Computed values

compound  space group  system  functional  remark  result  experiment
ordered Sc0.25Ga0.25Al0.5N  R3m, #160  -  DFT (PBEsol)  -  E_f -1.21 eV/atom  -
ordered Mg0.75Cd0.25Te  P-43m, #215  -  DFT (PBEsol)  -  polycrystalline longitudinal elastic wave velocity vl 3.531 km/s; transverse wave speed cT in a polycrystalline solid 1.674 km/s; Debye temperature ΘD from the average sound velocity 173.8 K  -
AlSb  F-43m  -  DFT (PBEsol)  -  νH 0.273; hardness (Vickers, empirical estimate) 4.339 GPa; polycrystalline longitudinal elastic wave velocity vl 4.679 km/s; transverse wave speed cT in a polycrystalline solid 2.613 km/s; Debye temperature ΘD from the average sound velocity 280.8 K  Poisson's ratio = 0.268 (isotropic average of measured elastic constants), Knoop hardness = 4 GPa, longitudinal speed of sound = 4.85 km/s (298 K), transverse speed of sound = 2.84 km/s, Debye temperature = 292 K (referred to 0 K)
As1 Na1 Zn1  P4/nmm, #129  in the NaZnSb lattice  DFT (PBEsol)  doubtful: the gap is so narrow that the bands may be crossed or inverted  computed lowest direct bandgap 0.031 eV  -
hexagonal MoP  -  at 6 gigapascals  WC  -  density of states within about 0.2 eV of the Fermi energy 0.367 states/eV per atom; mean Fermi velocity ⟨vF⟩ 6.509 10⁵ m/s  -
Cd1 O3 Zn2  I4/mmm, #139  in the MgZn2O3 lattice  DFT (PBEsol)  doubtful: the gap is so narrow that the bands may be crossed or inverted  computed band gap 0.10 eV  -
B2NP  I-42d  +1.5% biaxial strain in the (110) plane  GFN1-xTB (tight binding)  -  computed lowest direct bandgap 2.986 eV  -
ordered HgS0.5Te0.5  R3m, #160  -  DFT (PBEsol)  without LO-TO splitting  highest phonon wavenumber at q = 0 (without LO–TO splitting) 239 cm-1  -
rock-salt NaCl  Fm-3m  -0.75% biaxial strain in the (001) plane  r2SCAN meta-GGA  -  computed band gap 6.05 eV  unstrained NaCl (Fm-3m): band gap = 8.97 eV
rhombohedral LaAlO3  -  at 4.5 gigapascals  HSE06@PBE  -  computed band gap 5.86 eV  LaAlO3 (R-3c) at ambient pressure: band gap = 5.6 eV (single crystal, optical measurement)
L12 ScAl3  Pm-3m, #221  at 20 gigapascals  DFT (PBE)  -  density of states within about 0.2 eV of the Fermi energy 0.264 states/eV per atom; mean Fermi velocity ⟨vF⟩ 8.538 10⁵ m/s  -
Cd2SSe  P-4m2  +1% uniaxial strain along [001]  DFT (PBEsol)  -  conduction-band effective mass 0.08 m_e  -
Ir3 Si1  Pm-3m, #221  -  DFT (PBEsol)  without LO-TO splitting  highest phonon wavenumber at q = 0 (without LO–TO splitting) 213 cm-1  -
rock-salt SrSe  -  -3.6% (001) biaxial strain, out-of-plane dimension fixed  optB88-vdW  -  computed lowest direct bandgap 2.585 eV  unstrained SrSe (Fm-3m): smallest direct gap = 4.47 eV (single crystal, optical spectra)
Pb1 S3 Ti1  P4mm, #99  -  DFT (PBEsol)  -  density 5.094 g/cm³; average nearest-neighbor distance ⟨dNN⟩ 2.392 Å; unit-cell edge length a 4.638 Å; c-axis length 5.324 Å; mean first-shell distance ⟨R⟩ for the S site 2.357 Å  Pb1 S3 Ti1 (tetragonal): density = 5.74 g/cm³ (calculated from X-ray cell)
NiAl  P4/mmm  on the lattice of NiZn  r2SCAN meta-GGA  -  density of states within about 0.2 eV of the Fermi energy 0.485 states/eV per atom; mean Fermi velocity ⟨vF⟩ 6.226 10⁵ m/s; largest local spin magnetic moment μ_spin 0.000 μ_B  -
ordered In0.5Ga0.25Al0.25Sb  P-42m, #111  -  WC  doubtful: the gap is so narrow that the bands may be crossed or inverted  computed lowest direct bandgap 0.037 eV  -
B2 ScRu  Pm-3m  -  DFT-LDA  -  density of states within about 0.2 eV of the Fermi energy 0.864 states/eV per atom; mean Fermi velocity ⟨vF⟩ 5.492 10⁵ m/s; Hill shear modulus 61.47 GPa; VRH Young's modulus 164.7 GPa; elastic tensor component C11 283.1 GPa; elastic tensor component C12 115.9 GPa  Young's modulus = 155 GPa (B2)
hexagonal Na3P  P63/mmc, #194  under biaxial strain of +1% in the (0001) plane  DFT (PBEsol)  -  ΔE vs. the undeformed cell 0.347 meV/atom; average of the two in-plane principal stresses (tension taken as positive) 0.698 GPa  -
rock-salt HfC  -  -  DFT (PBEsol)  -  density of states within about 0.4 eV of the Fermi energy 0.151 states/eV per atom; unscreened plasma energy averaged over polarisation directions 3.542 eV; ρ0λ averaged over transport directions 27.29 10⁻¹⁶ Ω m²  -
MgGeN2  R-3m  -  DFT (PBE)  -  computed lowest direct bandgap 2.892 eV  MgGeN2 (Pna21): band gap = 4.28 eV (film, optical transmittance)
Al2 Ca1 Se4  I-4, #82  -  DFT (PBEsol)  -  ε(0) 11.2  -
Heusler ZrNi2Al  -  in the ZrNi2Ga lattice  DFT (PBEsol)  -  density of states within about 0.2 eV of the Fermi energy 0.795 states/eV per atom; mean Fermi velocity ⟨vF⟩ 3.364 10⁵ m/s; largest local spin magnetic moment μ_spin 0.000 μ_B  -
KYS2  R-3m  -  mBJ  -  computed band gap 3.36 eV  KYS2 (R-3m): band gap = 4.01 eV (doped, band edge in photoluminescence excitation)
ordered Mg0.5Zn0.5O  R3m, #160  +0.75% [11-20] uniaxial strain  PBE+D3  -  ΔE vs. the undeformed cell 0.234 meV/atom; uniaxial tensile stress (negative in compression) 0.794 GPa  -
B2 CoAl  Pm-3m, #221  -  r2SCAN meta-GGA  -  density of states within about 0.2 eV of the Fermi energy 0.357 states/eV per atom; unscreened plasma energy averaged over polarisation directions 3.831 eV; ρ0λ averaged over transport directions 19.29 10⁻¹⁶ Ω m²  -
wurtzite CdS  P63mc  -  DFT (PBEsol)  -  lowest Γ-point phonon frequency excluding acoustic modes (imaginary reported as negative) 44.09 cm-1; orientation-averaged phonon thermal conductivity at room temperature 14.11 W m⁻¹ K⁻¹; phonon thermal conductivity κph in the plane normal to c at room temperature 13.92 W m⁻¹ K⁻¹; c-axis lattice thermal conductivity at room temperature 14.47 W m⁻¹ K⁻¹; average lattice thermal conductivity of the isotopically pure crystal at room temperature 14.86 W m⁻¹ K⁻¹  thermal conductivity = 20 W/(m K) (283 K, handbook value), thermal conductivity = 14 W/(m K) (greenockite, in the basal plane), thermal conductivity = 20 W/(m K) (along c, 300 K)
Cu1 S2 Sc1  P3m1, #156  -  r2SCAN meta-GGA  -  E_f -1.51 eV/atom  -
AuAgIn  F-43m  -  DFT (PBEsol)  -  density of states within about 0.2 eV of the Fermi energy 0.389 states/eV per atom; mean Fermi velocity ⟨vF⟩ 11.27 10⁵ m/s; Hill shear modulus 1.80 GPa; VRH Young's modulus 5.36 GPa; elastic tensor component C11 90.78 GPa; elastic tensor component C12 87.78 GPa  -
wurtzite ZnS  P63mc, #186  +2.25% (0001) biaxial strain, out-of-plane dimension fixed  DFT (PBEsol)  -  computed band gap 2.00 eV  unstrained ZnS (2H, P63mc): band gap = 3.91 eV (2 K, gap at Gamma)
N2 O1 Si2  Cmc21, #36  at 4 gigapascals  DFT (PBEsol)  -  conduction-band effective mass 0.46 m_e  -
A15 Nb3Rh  -  -  rVV10  doubtful  density of states within about 0.2 eV of the Fermi energy 0.770 states/eV per atom  -